* La3CuGeSe7 (P63): HSE06 calculated VBM–CBM gap 2.15 eV; vs experiment: band gap 2.0 eV (hexagonal, approximate value)
* rhombohedral GaSnO₂ (R-3m, No. 166): anisotropic Eliashberg theory in r²SCAN anisotropic Migdal–Eliashberg critical temperature T_c calculated with r²SCAN 0.2 K
* triclinic Hg₁₆Cd₁₅TcO₁₆Se₁₆ (P1, No. 1): r2SCAN calculated density 7.82 g/cm3, cohesive energy (E_coh) 2.41 eV per atom
* tetragonal CaThV₂O₈ (I-4m2, No. 119): r²SCAN+U calculated density 4.89 g/cm3, energy above the lowest-energy combination of other phases -63 meV per atom
* vulcanite CuTe (Pmmn, No. 59): r²SCAN+rVV10 ΔE_f -0.07 eV per atom; vs experiment: formation enthalpy -23.6 kJ/mol (powder, 298 K, emf)
* ZnTe (110): r²SCAN+rVV10 VBM depth below vacuum 5.39 eV; vs experiment: ionisation energy 5.75 eV ((110) face)
* antifluorite Mg₂Si: r²SCAN+rVV10 calculated density 2.01 g/cm3, energy above the lowest-energy combination of other phases -78 meV per atom, cohesive energy (E_coh) 3.02 eV per atom; vs experiment: density 1.94 g/cm³ (300 K)
* orthorhombic Ti₃N₂ (Immm, No. 71): r²SCAN+rVV10 bulk modulus K 219 GPa